Computed values

## Sc₅AsSe₄ [Immm, no. 71]
HSE06 results
formation energy from the elements: -1.74 eV/atom

## NbV2Ge [Ama2], on the lattice of NbV2Si
PBEsol results
mean density of states in a window of roughly ±0.2 eV centred on EF: 1.323 states/eV per atom

## PtSiGe [I4̄, no. 82]
LAK results
mean density of states in a window of roughly ±0.4 eV centred on EF: 0.262 states/eV per atom

## V₂TiSi₂C₅ [P3m1, no. 156], biaxially strained by -0.5% in the (0001) plane
LDA results
calculated VBM–CBM gap: 0.00 eV

## BaHfP2O8 [P-3m1]
LDA results
remark: doubtful: it includes the strain energy of another functional's geometry
formation energy from the elements: -3.14 eV/atom

## Co₆PtNi [Pmm2, no. 25]
MACE-MPA-0 (machine-learned potential) results
shear modulus (VRH average): 93.02 GPa
Young's modulus (Voigt–Reuss–Hill average): 242.9 GPa
Hill-averaged Poisson ratio: 0.305
vL (polycrystal): 5.538 km s⁻¹
vt (polycrystal): 2.931 km s⁻¹
Debye characteristic temperature from elastic data: 430.3 K

## PbFCl-type LaSF
PBEsol results
remark: without LO-TO splitting
ω_max(Γ): 334 cm^-1

## Pt₇Cu [Fm3̄m, no. 225], uniaxially strained by +1% along [111]
LDA results
mean density of states in a window of roughly ±0.2 eV centred on EF: 1.228 states/eV per atom

## Mg₄HfAg₅ [P4/mmm, no. 123]
LAK results
mean density of states in a window of roughly ±0.2 eV centred on EF: 0.450 states/eV per atom

## TaTiSn₂Se₈ [C2/m, no. 12]
PBEsol results
formation energy from the elements: -0.61 eV/atom

## Ba2MnIn2O6 [R-3m]
OFR2 results
net magnetization: 0.27 μB per atom

## Li₃ErBi₂ [P3̄m1, no. 164]
SevenNet-0 (machine-learned potential) results
volume: 22.7 Å^3/atom

## Sn₃Pt₂Se₁₀ [P3̄m1, no. 164]
LDA results
mean density of states in a window of roughly ±0.4 eV centred on EF: 0.136 states/eV per atom

## TaSeS [R3̄m, no. 166]
vdW-DF-cx results
mean density of states in a window of roughly ±0.4 eV centred on EF: 0.478 states/eV per atom

## C6H8Cl6Cu2N4 [P-1], -0.8% biaxial strain in the (001) plane
rVV10 results
remark: not the ground state; doubtful: the gap is so narrow that the bands may be inverted
electron effective mass m*: 2.63 m_e

## ordered Si₀.₅Ge₀.₁Sn₀.₄ [R3m, no. 160], biaxially strained by +0.5% in the (101̄0) plane
PBEsol results
calculated VBM–CBM gap: 0.00 eV

## K2CuC2O6 [Fdd2], at 9 GPa
HISS results
remark: doubtful
electron effective mass m*: 6.91 m_e

## Ti2InN [R3m]
PBEsol results
formation energy from the elements: -1.21 eV/atom

## L12 CrPd₃ [Pm3̄m, no. 221]
WC results
net magnetization: 0.00 μB per atom

## Cs2RuCl5Br [I4mm], +0.75% uniaxial strain along [100]
PBEsol results
volume: 29.5 Å^3/atom

## Fe₃Mn₂Ni₅ [P3m1, no. 156]
r2SCAN results
net magnetization: 1.77 μB per atom

## InGa₇Se₇S [P3m1, no. 156]
PBEsol+D3(BJ) results
electron effective mass m*: 0.12 m_e

## AgGaSe2 [Ibam]
rev-vdW-DF2 results
remark: doubtful
harmonic mean of the directional hole effective masses: 0.770 m_e

## Nb2Pd4InGa [Pmmm]
PBEsol results
formation energy from the elements: -0.42 eV/atom

## BiSe₂ [R3̄m, no. 166]
OFR2 results
mean density of states in a window of roughly ±0.2 eV centred on EF: 0.880 states/eV per atom

## TlLi2BiCl6 [R-3], at 2 GPa
SCAN0 results
calculated VBM–CBM gap: 4.90 eV

## La₂PdNiPb₂ [P6̄m2, no. 187]
PET-OMat-S (machine-learned potential) results
formation energy from the elements: -0.54 eV/atom

## SrSnTi₂O₆ [R3, no. 146], under an applied pressure of 4 GPa
HSE06+BSE results
exciton binding energy (lowest direct state): 0.455 eV
EX (lowest bright state): 2.735 eV
RI at 589 nm (incl. excitons): 2.553

## Pt₂RhCo₄Ni [P4/mmm, no. 123]
MACE-MPA-0 (machine-learned potential) results
shear modulus (VRH average): 111.2 GPa
Young's modulus (Voigt–Reuss–Hill average): 285.7 GPa
elastic constant C11: 321.9 GPa
elastic constant C12: 170.9 GPa
elastic constant C13: 167.7 GPa
elastic constant C33: 331.5 GPa

## Sc₂Sn₂O₇ [Fd3̄m, no. 227]
rigid-ion Morse (force field) results
remark: without LO-TO splitting
ω_max(Γ): 905 cm^-1

## NiAs-type PtSb [P63/mmc]
AM05 results
volume: 20.5 Å^3/atom
lab value: volume = 20.20 Å³/atom (diffraction)

## Ba₂Pt₄Sn₃Bi [P4̄m2, no. 115]
HISS results
mean density of states in a window of roughly ±0.2 eV centred on EF: 0.421 states/eV per atom